We ran DFT-PBEsol on Cu₂In in Fd3̄m, #227 and found that its free-carrier plasma energy averaged over all directions is 6.406 eV and its directionally averaged resistivity–mean free path product is 12.24 10⁻¹⁶ Ω m².
We ran DFT-r2SCAN on MgBeSi₂As₄ in I4̄, #82 (remark: without LO-TO splitting) and found that its highest phonon wavenumber at q = 0 (without LO–TO splitting) is 476 1/cm.
We ran BEEF-vdW on SnTe₂ in P3̄m1, #164 and found that its calculated bandgap energy is 0.00 eV.
We ran DFT-HSE06 on Pb2SeTe in Pmmn and found that its calculated bandgap energy is 0.40 eV. In the lab, PbSe0.5Te0.5 (alloy, Fm-3m) shows a band gap of 0.3 eV (300 K, optical gap).
We ran DFT-PBEsol on ZrTaMo₂ in Fm3̄m, #225 (on the lattice of ZrTaNb2) and found that its bulk resistivity at room temperature is 16.0 μΩ cm.
When L12 PtCu₃ (+2.4% biaxial strain in the (001) plane) is calculated with r²SCAN-L, the V/N is 13.0 Å³ per atom.
When HfW₂NbSi₄ in Pmm2, #25 is calculated with PET-OMat-S (machine-learned potential), the V/N is 16.0 Å³ per atom.
We ran SevenNet-l3i5+D3(BJ) (machine-learned potential) on Zn2ZrTiO6 in R3 and found that its bulk modulus B is 182 GPa.
We ran PET-OMat-S (machine-learned potential) on half-Heusler ScPtSb in F-43m and found that its formation energy is -1.15 eV per atom.
We ran DFT-PBEsol on SrIn₂SnO₆ in R3, #146 and found that its low-frequency dielectric constant is 12.7.
We ran rVV10 on ScSbSe₃ in P2₁/m, #11 (-2% uniaxial strain along [100]) (remark: without LO-TO splitting) and found that its highest phonon wavenumber at q = 0 (without LO–TO splitting) is 247 1/cm.
When Cu₂ZrAs₂ in P3̄m1, #164 is calculated with MACE-MPA-0 (machine-learned potential), the C44 is 8.31 GPa, the ν_VRH is 0.379, the longitudinal sound speed in the polycrystalline material is 4.364 km s⁻¹, the S-wave velocity of the polycrystalline material is 1.926 km s⁻¹ and the Debye temperature derived from elastic moduli is 250.2 K.
We ran DFT-r2SCAN on CuPb₂P₃ in Imm2, #44 and found that its formation energy is 0.10 eV per atom.
When SrCaNI in P3̄m1, #164 is calculated with SG4, the formation energy is -1.17 eV per atom.
We ran PET-OMat-S (machine-learned potential) on MnFe₂Pt₃ in P4/mmm, #123 (remark: not the ground state) and found that its V/N is 14.6 Å³ per atom.
When YMgPd6 in P4/mmm is calculated with PET-MAD-S 1.6 (machine-learned potential), the bulk modulus B is 125 GPa.
We ran r²SCAN+D4 on LuSeH in P6̄m2, #187 and found that its low-frequency dielectric constant is 14.2.
We ran DFT-HSE06 on RbH₂PO₃S in Cm, #8 (on the lattice of KH2PO3S) and found that its average nearest-neighbor distance is 1.497 angstrom and its average nearest-neighbor distance at the 5-coordinate Rb site is 3.007 angstrom.
When LaZrBi in P4/nmm is calculated with DFT-PBEsol, the C33 is 125.8 GPa, the C44 is 25.12 GPa, the ν_VRH is 0.335, the longitudinal sound speed in the polycrystalline material is 3.588 km s⁻¹, the S-wave velocity of the polycrystalline material is 1.788 km s⁻¹ and the Debye temperature derived from elastic moduli is 195.9 K.
When CoMo₃ in Immm, #71 (-0.5% uniaxial strain along [001]) is calculated with DFT-HSE06, the electronic DOS in a window of about ±0.2 eV centered on the Fermi energy is 0.527 states/eV per atom, the degree of spin polarisation around EF is 1.83 % and the largest local spin magnetic moment μ_spin is 2.113 μ_B.
We ran DFT-PBEsol on LaYRu₂Co₂B₄ in C222, #21 and found that its V/N is 13.5 Å³ per atom.
When ordered ZnSe₀.₄Te₀.₆ in I4̄m2, #119 is calculated with Stillinger-Weber (force field), the Hill shear modulus is 29.04 GPa, the Hill-averaged Young's modulus is 76.56 GPa, the C11 is 116.6 GPa, the C12 is 44.57 GPa, the C13 is 53.95 GPa and the C33 is 94.91 GPa.
When Ag₂ZnGeTe₄ in I4̄2m, #121 is calculated with PET-OMat-S (machine-learned potential) (remark: without LO-TO splitting), the highest phonon wavenumber at q = 0 (without LO–TO splitting) is 204 1/cm.
When SrCuSb in P63/mmc is calculated with rev-vdW-DF2, the electronic DOS in a window of about ±0.4 eV centered on the Fermi energy is 0.236 states/eV per atom.
We ran vdW-DF-cx on ordered Mg₀.₄Cd₀.₄Hg₀.₂Se₀.₂Te₀.₈ in Cm, #8 and found that its V/N is 32.8 Å³ per atom.
When BaNi₃ in R3̄m, #166 (+1% uniaxial strain along [0001]) is calculated with OFR2, the electronic DOS in a window of about ±0.2 eV centered on the Fermi energy is 0.886 states/eV per atom, the Fermi velocity averaged over the Fermi surface is 2.895 10⁵ m/s, the ΔE vs. the undeformed cell is 0.543 meV per atom and the applied uniaxial stress (σ > 0 for tension) is 1.250 GPa.
When ordered Cd₀.₇₅Zn₀.₂₅S₀.₇₅Se₀.₂₅ in P3m1, #156 is calculated with DFT-PBEsol (remark: without LO-TO splitting), the highest phonon wavenumber at q = 0 (without LO–TO splitting) is 320 1/cm.
We ran DD-r²SCANH on La6WO12 in R-3 and found that its calculated bandgap energy is 5.53 eV.
When ordered Mg₀.₂Zn₀.₈Se₀.₂Te₀.₈ in Imm2, #44 is calculated with DFT (LDA), the V/N is 27.1 Å³ per atom.
We ran DFT-PBEsol on BaPtH₂ in R3̄m, #166 (remark: doubtful: it relaxed to a cell whose proportions differ from the given one's by over 8%) and found that its V/N is 18.1 Å³ per atom.
We ran r²SCAN+D3(BJ) on YLu₂F₃Br₆ in C2/m, #12 (+1% uniaxial strain along [001]) and found that its lowest ω_opt(Γ) (< 0 if imaginary) is 40.82 1/cm.
We ran DFT-r2SCAN on MgY₂SiO₆ in R3̄, #148 (remark: doubtful) and found that its hole effective mass mh* harmonically averaged over directions is 1.970 m_e.